Simulation summary

According to GLLB-SC, Li$_{2}$ZnBr$_{2}$I$_{2}$ (P1) ([010] axis strained uniaxially by +2%) has a m$_{h}$* (harmonic average over directions) of 1.354 m_0.
At the GFN1-xTB (tight binding) level, Ga$_{3}$AlPAs$_{3}$ (P3m1) (biaxial ε$_{∥}$ = +2%, (10-10) plane) shows a strain energy of 6.467 meV atom⁻¹ and an average in-plane normal stress (+ tensile, − compressive) of 2.250 GPa.
At the DFT (PBEsol) level, Ba3AlO4F (I4/mcm) (on the lattice of Sr3AlO4F) shows an electron effective mass m* of 0.67 m_0.
At the DFT (PBEsol) level, LaCdPS (R-3m) ([0001], [1-100] shear strain component = +1.8%) shows a calculated E$_{g}$ of 0.64 eV.
According to r2SCAN meta-GGA, the hafnium tantalum titanium oxide HfTaTi$_{2}$O$_{8}$ (C2/m) (biaxial ε$_{∥}$ = +1.5%, (001) plane) has a lattice constant a of 9.558 Å, a b-axis length of 6.264 Å, a lattice parameter c of 4.616 Å, a density of 7.008 g/cm³, a mean nearest-neighbour distance of 2.003 Å and a minimum first-shell coordination distance d$_{min}$ of O of 1.993 Å.
At the r²SCAN+D3(BJ) level, the platinum palladium sulfide Pt$_{5}$PdS$_{12}$ (C2/m) shows an electron effective mass m* of 0.33 m_0.
According to rVV10, C$_{2}$H$_{6}$Hg$_{2}$O$_{6}$S$_{2}$ (C2/c) (at 1.5 gigapascals) has a volume per atom of 11.9 Å³/atom.
At the HSE06 hybrid DFT level, C$_{10}$H$_{16}$N$_{2}$O$_{8}$Pd (P1) (at 0.5 gigapascals) shows a calculated E$_{g}$ of 4.36 eV.
At the BEEF-vdW level, TcOF$_{4}$ (C2/c) shows a formation energy of -2.02 eV per atom.
At the PET-OMAD-S (machine-learned potential) level, the zirconium titanium carbide Zr$_{2}$Ti$_{2}$C$_{3}$ (C2/m) shows a volume per atom of 13.1 Å³/atom.
According to PBEsol0, CTe2 (Pbcn) has a calculated lowest direct bandgap of 2.083 eV.
At the r2SCAN meta-GGA level, Sc$_{2}$Si$_{2}$O$_{7}$ (P2$_{1}$/c) shows a formation energy of -3.47 eV per atom.
Experiment gives BaF2 (Fm-3m) at ambient pressure a band gap of 10.5 eV. At the DFT (PBEsol) level, BaF2 (P63/mmc) (at 4 GPa) shows a calculated E$_{g}$ of 5.82 eV.
At the DFT (PBEsol) level, Ag7Sn2 (P-3m1) (on the lattice of Ag7Al2) shows an average DOS within approximately ±0.2 eV of the Fermi level of 0.222 states/eV per atom.
According to DFT (PBEsol), the rubidium silver lanthanum chloride Rb$_{2}$AgLaCl$_{6}$ (Fm-3m) (biaxial ε$_{∥}$ = -0.75%, (110) plane) has a strain energy of 0.348 meV atom⁻¹ and an average in-plane normal stress (+ tensile, − compressive) of -0.205 GPa.
According to r²SCAN+D3(BJ)-ATM, C8H7BrO2 (P-1) (remark: doubtful) has a m$_{h}$* (harmonic average over directions) of 3.558 m_0.
According to OFR2, the Pd-Zn compound Pd$_{5}$Zn$_{3}$ (Cmmm) (biaxial ε$_{∥}$ = +1.5%, (010) plane) has an average DOS within approximately ±0.2 eV of the Fermi level of 0.369 states/eV per atom.
At the HSE06 hybrid DFT level, AuVF6 (R-3) (+1% uniaxial strain along [0001]) shows a calculated lowest direct bandgap of 2.022 eV, a strain energy of -0.074 meV atom⁻¹ and a stress along the uniaxial loading direction (positive for tension) of 0.078 GPa.
Experiment gives KO3Cl (P21/m) a static permittivity of 5.1 (295 K, dielectric measurement at 2 MHz). At the DFT (PBEsol) level, monoclinic KO3Cl (P21/m) shows an ε(0) of 5.1.
At the PET-OMat-S (machine-learned potential) level, the W-Ni compound WNi$_{2}$ (C2/m) shows a Voigt–Reuss–Hill shear modulus of 92.63 GPa, a Young's modulus (Voigt–Reuss–Hill average) of 246.2 GPa, a Hill-averaged Poisson ratio of 0.329, a longitudinal sound velocity v$_{l}$ (polycrystalline) of 5.213 km/s, a polycrystalline transverse sound velocity of 2.633 km/s and a θ$_{D}$ from elastic constants of 378.9 K.
According to DFT (PBEsol), the Ti-Co-Ni-Al compound TiCoNiAl (P4$_{2}$22) has an average DOS within approximately ±0.4 eV of the Fermi level of 0.833 states/eV per atom.
According to PET-MAD-S 1.6 (machine-learned potential), tetragonal SrHfO3 (I4/mcm) (+1.5% uniaxial strain along [110]) has a volume per atom of 13.8 Å³/atom.
At the DFT (PBEsol) level, the Ti-Ni-Al compound TiNi$_{2}$Al$_{5}$ (Cm) shows a formation energy of -0.36 eV per atom.
At the HSE12 level, C$_{3}$H$_{9}$IPb (P2$_{1}$/m) shows a calculated lowest direct bandgap of 4.314 eV.
According to r2SCAN meta-GGA, Sn$_{2}$SbTeSe$_{3}$ (C2) has a formation energy of -0.27 eV per atom.
According to DFT (PBEsol), antiperovskite Lu$_{3}$AlC has a formation energy of -0.48 eV per atom.
At the HSE06 hybrid DFT level, the lead niobium oxide Pb$_{2}$NbO$_{4}$ (I4/mmm) shows an average DOS within approximately ±0.2 eV of the Fermi level of 0.360 states/eV per atom.
According to r2SCAN meta-GGA, the Fe-Pt-Ni-Pd compound FePt$_{4}$Ni$_{2}$Pd (Pm) (lattice parameters set to FeCo$_{4}$Ni$_{2}$Pd values) has an average DOS within approximately ±0.2 eV of the Fermi level of 0.785 states/eV per atom, a spin polarization near E$_{F}$ of -42.66 % and a largest local magnetic moment (spin contribution) of 3.000 μB.
According to DFT (PBEsol), Cd$_{2}$Zn$_{2}$Hg$_{2}$S$_{3}$Se$_{3}$ (P1) (P1 ordering, 56% unlike pairs) has a calculated E$_{g}$ of 0.33 eV.
When unstrained MgSiO3 (enstatite, Pbca) is measured, the band gap is 8.8 eV (300 K, normal-incidence specular reflectance). According to HSE06 hybrid DFT, MgSiO3 (Pbca) (+4.5% shear strain between [010] and [001]) has a calculated lowest direct bandgap of 6.680 eV.
At the EAM (force field) level, the Fe-Pt-Pd compound FePt$_{6}$Pd (Pmm2) shows a lowest ω$_{opt}$(Γ) (< 0 if imaginary) of 45.70 cm^-1.
According to DFT (PBEsol), HgScAlSe$_{2}$Te$_{2}$ (C2) (lattice parameters set to HgAlGaSe$_{2}$Te$_{2}$ values) (remark: doubtful) has an electron effective mass m* of 0.20 m_0.